Computed values

DFT-PBEsol predicts that Li₄TiS₄ (lithium titanium sulfide) (space group I4̄2m) has a volume per atom of 19.9 A^3/atom.
PET-OMat-S (machine-learned potential) gives GaIn₄AsSb₄ (space group R3m) a volume per atom of 34.0 A^3/atom.
DFT (LDA) gives orthorhombic silicon(IV) selenide (space group Ibam) ((001)-plane biaxial strain: -1.5%) (remark: doubtful: it relaxed to a cell whose proportions differ from the given one's by over 8%) a volume per atom of 25.0 A^3/atom. Experimentally, unstrained SiSe2 (Ibam) has a volume of 28.25 Å³/atom (diffraction).
rev-vdW-DF2 gives N (elemental nitrogen) (space group C2/c) (P = 6 GPa) a volume per atom of 13.3 A^3/atom.
DFT-HSE06 predicts that Cs2NiBrCl5 (space group I4mm) has a volume per atom of 31.8 A^3/atom.
EAM (force field) gives PtPd₂Al intermetallic (space group Fmmm) (remark: doubtful) a volume per atom of 14.9 A^3/atom.
DFT-HSE06 predicts that ScVNO (space group P4/mmm) has a volume per atom of 10.5 A^3/atom.
DFT-PBEsol gives Mn₄CoGe (manganese cobalt germanide) (space group Cmmm) (remark: doubtful) a volume per atom of 11.1 A^3/atom.
DFT-r2SCAN gives Ruddlesden–Popper Sr3Ti2O7 (space group I4/mmm) a volume per atom of 13.0 A^3/atom. When Sr3Ti2O7 (I4/mmm) is measured, the volume is 12.92 Å³/atom (diffraction).
MACE-MPA-0 (machine-learned potential) gives V₁₀Cr intermetallic (space group C2/m) a volume per atom of 13.1 A^3/atom.
DFT-r2SCAN predicts that Rb₂VBr₅ (rubidium vanadium bromide) (space group I4mm) has a volume per atom of 36.6 A^3/atom.
DFT-PBEsol gives PtCo3 (space group Pm-3m) a volume per atom of 11.7 A^3/atom.
BEEF-vdW gives Cd₂OSe (space group P4/nmm) a volume per atom of 20.1 A^3/atom.
DFT-PBEsol gives Pb4HgTe5 (space group I4/mmm) (+2% biaxial strain in the (001) plane) a volume per atom of 33.4 A^3/atom.
r2SCAN+D3(BJ) gives In₇GaTe₃Se₅ (space group P3m1) a volume per atom of 31.3 A^3/atom.
PET-MAD-S 1.6 (machine-learned potential) gives HfTa₂C (hafnium tantalum carbide) (space group Cmmm) (+2% [100] uniaxial strain) a volume per atom of 16.2 A^3/atom.